Simulation summary

| compound | space group | case | functional | remark | result | expt. |
|---|---|---|---|---|---|---|
| Pb6Sn2Se3Te5 | Amm2 | - | PBEsol | - | V/N 30.9 Å^3/atom | - |
| BiSbMnFeO6 | R3 | - | LDA | - | largest local spin magnetic moment μ_spin 3.632 μB | - |
| ZrTi3O8 | No. 21 | - | PBE | - | formation energy -3.15 eV atom⁻¹ | - |
| Mg3P2 | No. 224 | Se substitutional on P (SeP), 25% Se doping | r2SCAN | - | unit cell dimension a 6.048 angstrom; mean dopant-site bond length (CN = 6) 2.804 angstrom; change in average atomic volume 2.681 % | - |
| δ′-Ti2N | I41/amd | - | rSCAN | - | DOS within ~0.4 eV of E_F 0.443 states/eV per atom | - |
| Cu2Zn | No. 63 | (001) surface plane, 5.5 Å thin film | PBEsol | - | electron work function 4.50 eV | - |
| IrCu5Al6 | No. 47 | Li substitutional on Cu (LiCu) (next to 8 Al, 5 Cu and 1 Ir), sublattice concentration 1/10 | PBEsol | - | DOS within ~0.4 eV of E_F 0.235 states/eV per atom | - |
| KAu4SnGe | Ima2 | - | PBE+D3(BJ) | doubtful: it includes the strain energy of another functional's geometry | formation energy -0.14 eV atom⁻¹ | - |
| KInS2 | R-3m | (11-20) surface, 5.9 Å film | r2SCAN | - | ionization potential 4.76 eV | - |
| MnCoFe3Ni3 | No. 115 | - | revPBE | - | net spin moment 1.76 μ_B/atom | - |
| Pb2SnBr2I4 | No. 156 | neutral I antisite on the Br site (IBr) (next to 3 Sn), 36-atom host supercell, chemical potentials taken from the elemental phases | PBE+D3(BJ) | - | formation energy 0.28 eV | - |
| diamond-cubic Ge | No. 227 | - | PBEsol | - | V/N 23.0 Å^3/atom | volume 22.64 Å³/atom (298 K, diffraction) |
| α-LiGaO2 | No. 166 | (11-20) surface plane, 4.4 Å thin film | PBE | - | computed minimum direct band gap 2.096 eV | bulk LiGaO2 (orthorhombic, Pna21): band gap 5.6 eV |
| NiGa2Se4 | No. 121 | (101) surface plane, 9.8 Å thin film | PBE | - | EA 5.42 eV | - |
| K2SnAs2 | C2/c | Bi substituting for Sn, 1 in 6 | HSE06 | - | computed occupied-unoccupied gap 0.605 eV; cell spin magnetic moment 1 μB; largest local spin magnetic moment μ_spin 0.102 μB | - |
| HfSiO4 | F-43m | (110) surface, 11.7 Å film | PBE | - | computed minimum direct band gap 0.776 eV | - |
| VWSi4 | No. 65 | (010) surface plane, 15.6 Å thin film | PET-OMat-S (machine-learned potential) | - | specific surface energy 2.20 J/m^2 | - |
| HfZrSe4 | No. 12 | isolated sheet, thickness 1 layer | LDA | - | ionization potential 5.74 eV | - |
| VMoN2 | No. 164 | (10-10) surface plane, 7.2 Å thin film | PBEsol | - | electron work function 4.49 eV | - |
| NbV4Si3 | No. 140 | - | r2SCAN | - | DOS within ~0.4 eV of E_F 0.694 states/eV per atom | - |
| CoPd | No. 166 | neutral missing Pd atom (VPd), calculated in a cell of 32 atoms | PBE | - | DOS within ~0.4 eV of E_F 1.290 states/eV per atom; near-E_F spin polarization -72.11 %; cell spin magnetic moment 33.7 μB; largest local spin magnetic moment μ_spin 1.932 μB | - |
| YLuO3 | No. 156 | (11-20) surface plane, 3.6 Å thin film | revPBE | doubtful: it includes the strain energy of another functional's geometry | specific surface energy 1.12 J/m^2 | - |
| BiTe | No. 164 | I substitutional on Te (ITe) (site 3 of 3), sublattice concentration 1/18 | rev-vdW-DF2 | doubtful: it includes the strain energy of another functional's geometry | substitutional energy -0.01 eV | - |
| LiInTe2 | P3m1 | (11-20) surface, 6.8 Å film | LDA | - | ionization potential 5.39 eV | - |
| wurtzite ZnO | P63mc | N substituting for O, 12.5% N | HSE03 | doubtful | cell spin magnetic moment 1 μB | - |
| Ga2AlAsSb2 | No. 156 | (11-20) surface plane, 8.5 Å thin film | HSE06 | - | ionization potential 5.21 eV | - |
| SnGeSi4N8 | No. 6 | - | HSE06@PBE | - | computed largest energy gap near the Fermi level 4.030 eV; computed occupied-unoccupied gap 4.030 eV | - |
| ScInGaN3 | No. 44 | neutral missing Sc atom (VSc), -2.4% biaxial strain in the (001) plane ({001} in the parent tetragonal cell), 30-atom supercell | LDA | - | cell spin magnetic moment 3 μB; largest local spin magnetic moment μ_spin 0.749 μB | - |
| Ti3HfCN3 | No. 160 | (11-20) surface plane, 4.6 Å thin film | PBE | - | specific surface energy 2.95 J/m^2 | - |
| La4Y2O9 | No. 2 | neutral missing O atom (VO) (site 5 of 5), calculated in a cell of 30 atoms | PBEsol | - | mean outward relaxation of the nearest neighbours around the defect 0.014 angstrom; maximum displacement of a host atom from its unrelaxed position 0.077 angstrom | - |
| InGaO3 | No. 148 | (0001) surface plane, 14.3 Å thin film | PBEsol | - | ionization potential 6.14 eV | - |
| Ga3AlSb4 | No. 156 | (11-20) surface plane, 6.5 Å thin film | PBEsol | - | EA 4.54 eV | - |